GGA-PBEsol predicts that TaNbO5 [Pmm2] has a theoretical widest gap near the Fermi level of 1.922 eV and a theoretical gap between filled and empty levels of 1.922 eV.
Experiment gives BaS2 (C2/c) a band gap of 2.72 eV (nanostructure, diffuse reflectance). RPBE predicts that a neutral barium vacancy defect in BaS2 [C2/c] (supercell of 24 atoms) has a theoretical widest gap near the Fermi level of 1.545 eV and a theoretical gap between filled and empty levels of 0.000 eV.
In experiments on In5P3As2 (alloy, F-43m), the band gap is 0.93 eV (film, 4 K, photoluminescence). HSE gives In5P3As2 [Cm] a theoretical widest gap near the Fermi level of 0.958 eV and a theoretical gap between filled and empty levels of 0.958 eV.
mBJ gives a neutral N vacancy (site 1 of 4) in YScIn2N4 [Pmm2] (32-atom cell) a theoretical widest gap near the Fermi level of 1.112 eV and a theoretical gap between filled and empty levels of 0.000 eV.